Simulation summary

PdNiGe2 [No. 31], (100)-oriented surface, 3.5-Å-thick slab; r2SCAN; electronic density of states near the Fermi level (within about 0.2 eV): 0.542 states/eV per atom
Fe2CoNi [No. 123]; LDA; electronic density of states near the Fermi level (within about 0.2 eV): 1.256 states/eV per atom; mean carrier speed at the Fermi energy: 2.187 10⁵ m/s; spin polarization near the Fermi level: -74.70 %; largest single-site spin moment (m_max): 2.583 μB
B2 W0.5Mo0.5, (110)-oriented surface, 13.3-Å-thick slab; PBEsol; electronic density of states near the Fermi level (within about 0.2 eV): 0.679 states/eV per atom
HfTiNbN3 [No. 44], (010)-oriented surface, 8.7-Å-thick slab; PBE; electronic density of states near the Fermi level (within about 0.2 eV): 0.441 states/eV per atom
MnP-type CrP; r2SCAN; electronic density of states near the Fermi level (within about 0.2 eV): 0.730 states/eV per atom
Zr2NbN3 [No. 164]; PBEsol; electronic density of states near the Fermi level (within about 0.2 eV): 0.376 states/eV per atom
RhCo [No. 187], (11-20)-oriented surface, 7.9-Å-thick slab; LDA (VWN); electronic density of states near the Fermi level (within about 0.2 eV): 1.745 states/eV per atom; spin polarization near the Fermi level: -20.29 %; largest single-site spin moment (m_max): 1.928 μB
ZrGeSb [P4/nmm], (101) surface, 10.4 Å film; PBEsol; electronic density of states near the Fermi level (within about 0.2 eV): 0.361 states/eV per atom
α-Ti; PBE; electronic density of states near the Fermi level (within about 0.2 eV): 1.045 states/eV per atom; mean carrier speed at the Fermi energy: 2.797 10⁵ m/s
delta-HfN, (001)-oriented surface, 15.9-Å-thick slab; AM05; electronic density of states near the Fermi level (within about 0.2 eV): 0.301 states/eV per atom
ZrN [No. 194]; PBEsol; electronic density of states near the Fermi level (within about 0.2 eV): 0.367 states/eV per atom
ordered NiGe0.5Si0.5 [No. 31]; vdW-DF-cx; electronic density of states near the Fermi level (within about 0.2 eV): 0.277 states/eV per atom
ScSbSeTe2 [No. 160]; rev-vdW-DF2 (remark: doubtful); electronic density of states near the Fermi level (within about 0.2 eV): 0.017 states/eV per atom
TiGe2, (001)-cut slab, film thickness ~11 Å; LDA; electronic density of states near the Fermi level (within about 0.2 eV): 0.727 states/eV per atom
fluorite-type CoSi2 [No. 225], (111)-oriented surface, 9.2-Å-thick slab; revPBE; electronic density of states near the Fermi level (within about 0.2 eV): 0.692 states/eV per atom
romarchite (SnO), ultrathin sheet, 5 layers thick; LDA; electronic density of states near the Fermi level (within about 0.2 eV): 0.035 states/eV per atom
LaGeSn [No. 119], (100)-oriented surface, 6.5-Å-thick slab; r2SCAN; electronic density of states near the Fermi level (within about 0.2 eV): 0.502 states/eV per atom
BaCuSbF [No. 129], (100)-oriented surface, 9.0-Å-thick slab; r2SCAN; electronic density of states near the Fermi level (within about 0.2 eV): 0.492 states/eV per atom
VTaC2, (11-20)-cut slab, approximately 9 Å thick, {110} in cubic notation, with molybdenum replacing the outermost vanadium; PBE; electronic density of states near the Fermi level (within about 0.2 eV): 0.468 states/eV per atom
tetragonal rutile VO2, (100)-oriented surface, 11.5-Å-thick slab; PBE; electronic density of states near the Fermi level (within about 0.2 eV): 0.457 states/eV per atom; spin polarization near the Fermi level: 96.33 %; largest single-site spin moment (m_max): 1.301 μB
Mg2Ni [No. 140], (101)-oriented surface, 5.9-Å-thick slab; LDA (remark: doubtful); electronic density of states near the Fermi level (within about 0.2 eV): 0.552 states/eV per atom
CaMnSi [No. 129]; PBE; electronic density of states near the Fermi level (within about 0.2 eV): 0.716 states/eV per atom; spin polarization near the Fermi level: -17.46 %; largest single-site spin moment (m_max): 2.066 μB; vs observed: ordered moment 3.27 μB (powder, for Mn, neutron diffraction)
MnFe2Co [No. 65], (010)-oriented surface, 3.9-Å-thick slab; PBEsol (remark: doubtful); electronic density of states near the Fermi level (within about 0.2 eV): 1.048 states/eV per atom; spin polarization near the Fermi level: -38.24 %; largest single-site spin moment (m_max): 2.682 μB
CsCl-type ScRu, (110)-oriented surface, 13.4-Å-thick slab; PBE; electronic density of states near the Fermi level (within about 0.2 eV): 0.824 states/eV per atom
RuNiSi2 [No. 123], (110)-oriented surface, 8.2-Å-thick slab; PBE; electronic density of states near the Fermi level (within about 0.2 eV): 0.572 states/eV per atom
CuSe [P4/nmm], sheet, 2 layers; PBE+D3(BJ); electronic density of states near the Fermi level (within about 0.2 eV): 0.672 states/eV per atom
TiMg [Pm-3m], (110) surface, 9.4 Å film; r2SCAN; electronic density of states near the Fermi level (within about 0.2 eV): 1.308 states/eV per atom
ordered Zr0.5Ti0.5C [No. 123], (110)-oriented surface, 6.8-Å-thick slab; PBE; electronic density of states near the Fermi level (within about 0.2 eV): 0.263 states/eV per atom
VWCN [R3m], (11-20) surface, 7.5 Å film; r2SCAN+rVV10; electronic density of states near the Fermi level (within about 0.2 eV): 0.582 states/eV per atom
Pt3Pd2 [No. 12], (001)-oriented surface, 13.1-Å-thick slab; r2SCAN (remark: doubtful); electronic density of states near the Fermi level (within about 0.2 eV): 1.606 states/eV per atom
IrAl3 [No. 194], (11-20)-oriented surface, 6.4-Å-thick slab; PBE; electronic density of states near the Fermi level (within about 0.2 eV): 0.350 states/eV per atom
TaTiC2 [No. 123], (110)-oriented surface, 11.0-Å-thick slab; r2SCAN; electronic density of states near the Fermi level (within about 0.2 eV): 0.293 states/eV per atom